Computed values

| formula | symmetry | case | experimental value | method | remark | result |
|---|---|---|---|---|---|---|
| SnGeBi2Te5 | No. 160 | uniaxially strained by +2.4% along [1-100], zero transverse strain | - | HSE06 hybrid DFT | - | calculated band-gap energy 0.3 eV |
| cubic CsYbCl3 | - | - | - | DFT (PBEsol) | without LO-TO splitting | top zone-centre optical mode 242 cm-1 |
| Mo6GaSb | No. 200 | - | - | DFT (PBEsol) | - | E_form -0.1 eV per atom |
| PtAgCu | No. 156 | - | - | r2SCAN meta-GGA | - | electronic density of states near the Fermi level (within about 0.2 eV) 0.342 states/eV per atom; ⟨vF⟩ 8.848 10⁵ m/s; directionally averaged bare plasma frequency 7.078 eV; free-carrier plasma energy in the ab plane 7.593 eV; ωp ∥ c 5.916 eV; direction-averaged ρλ 9.107 10⁻¹⁶ Ω m² |
| PdSO4 | No. 15 | - | - | DFT (PBEsol) | - | cell volume per atom 14 Å³/atom |
| NaRa2O6Br | No. 225 | -1.5% (001) biaxial strain, out-of-plane dimension fixed | - | r2SCAN meta-GGA | - | min. optical phonon freq. at Γ (imag. as negative) 97.17 cm-1 |
| Sc2Au4Cu2B | No. 139 | - | - | HSE06 hybrid DFT | - | electronic density of states near the Fermi level (within about 0.2 eV) 0.349 states/eV per atom |
| Mg3O2Se | Cc | - | - | SCAN+rVV10 | - | directional harmonic mean hole mass ⟨1/mh*⟩⁻¹ 2.425 m₀ |
| Nb4Rh4Sn3Sb | No. 215 | - | - | DFT-LDA | - | cell volume per atom 19 Å³/atom |
| La2YCu3O6 | C2/m | - | - | N12 | doubtful | directional harmonic mean hole mass ⟨1/mh*⟩⁻¹ 2.083 m₀ |
| BaMnZnF6 | No. 149 | - | - | TPSS | doubtful: it includes the strain energy of another functional's geometry | E_form -2.9 eV per atom |
| PbB2HfSe6 | R-3 | - | - | DD-RSH-CAM | - | calculated min. direct gap 1.976 eV |
| SiC2N4 | No. 224 | - | - | r2SCAN meta-GGA | - | min. optical phonon freq. at Γ (imag. as negative) -65.79 cm-1 |
| CuNbO3 | No. 12 | biaxially strained by +2% in the (001) plane | unstrained CuNbO3 (C2/m): smallest direct gap = 2.09 eV (powder, diffuse reflectance) | GW (G0W0 from r2SCAN) | - | calculated min. direct gap 2.328 eV |
| HfCu2 | No. 191 | +2.25% (0001) biaxial strain, out-of-plane dimension fixed | - | r2SCAN+SOC | - | electronic density of states near the Fermi level (within about 0.2 eV) 0.482 states/eV per atom; ⟨vF⟩ 4.502 10⁵ m/s; avg. in-plane stress (+ = tension) 7.398 GPa |
| MgGa2PbN4 | No. 121 | lattice parameters set to MgGa2SnN4 values | - | r2SCAN meta-GGA | - | nearest-neighbor distance averaged over all atoms 1.984 Å; ⟨dNN⟩ (Pb site, 4-fold coordination) 2.149 Å |